DFT results

DFT (r2SCAN) run on AgPa3N4S2 in R3m, No. 160 finished: volume = 17.2 Å³ per atom
DFT (r2SCAN) run on Sc2PS in P4/mmm, No. 123 finished: volume = 18.2 Å³ per atom
r2SCAN+rVV10 run on VW2B6 in R-3m finished: volume = 8.8 Å³ per atom
r2SCAN+rVV10 run on LiW2O4I2Br3 in P-1, No. 2 finished: volume = 23.3 Å³ per atom
DFT (r2SCAN) run on BaLaNbVO6 in I-4, No. 82 finished: volume = 13.1 Å³ per atom
r2SCAN+U run on BaCu2GeO4 in I41/acd, No. 142 finished: volume = 16.0 Å³ per atom
DFT (r2SCAN) run on Sr2Ru3O8 in C2/m, No. 12 finished: volume = 13.8 Å³ per atom
DFT (r2SCAN) run on Ag2Mo3O9 in P-3m1, No. 164 finished: volume = 12.3 Å³ per atom
DFT (r2SCAN) run on NaCaTiTaO6 in Pc finished: volume = 11.4 Å³ per atom
DFT (r2SCAN) run on Mg3Sb2Se6 in C2/m, No. 12 finished: volume = 24.8 Å³ per atom
DFT (r2SCAN) run on rock-salt LaO in Fm-3m finished: volume = 17.1 Å³ per atom
r2SCAN+rVV10 run on Na2BaNb4O8 in P63/mmc, No. 194 finished: volume = 12.9 Å³ per atom
r2SCANh run on ZnSnS2 in P63mc, No. 186 finished: volume = 23.2 Å³ per atom
hybrid DFT (HSE06) run on LiCu2VS4 in P-42m, No. 111 finished: volume = 22.1 Å³ per atom
DFT (r2SCAN) run on Sc2Ti4O11 in C2/c, No. 15 finished: volume = 10.9 Å³ per atom
DFT (r2SCAN) run on Ag2BeSiSe4 in I-4, No. 82 finished: volume = 22.3 Å³ per atom
DFT (r2SCAN) run on MgGa2GeN4 in Pc finished: volume = 11.5 Å³ per atom
DFT (r2SCAN) run on Ga19Sb15P4 in R3, No. 146 finished: volume = 26.8 Å³ per atom
DFT (r2SCAN) run on Li4MgZr15N20 in I4/m, No. 87 finished: volume = 11.6 Å³ per atom
r2SCAN+rVV10 run on Na2InGaSn4 in P21, No. 4 finished: volume = 28.0 Å³ per atom
DFT (r2SCAN) run on DyCu2Al3 in P6/mmm, No. 191 finished: volume = 16.3 Å³ per atom
r2SCAN+rVV10 run on Ba3MgTe2S3 in P63/m, No. 176 finished: volume = 30.8 Å³ per atom
DFT (r2SCAN) run on GeSe in R3m finished: volume = 23.8 Å³ per atom [measured: GeSe (Pnma): volume 22.57 Å³/atom (diffraction)]
r2SCAN+rVV10 run on Ba2Sn in Fm-3m, No. 225 finished: volume = 48.8 Å³ per atom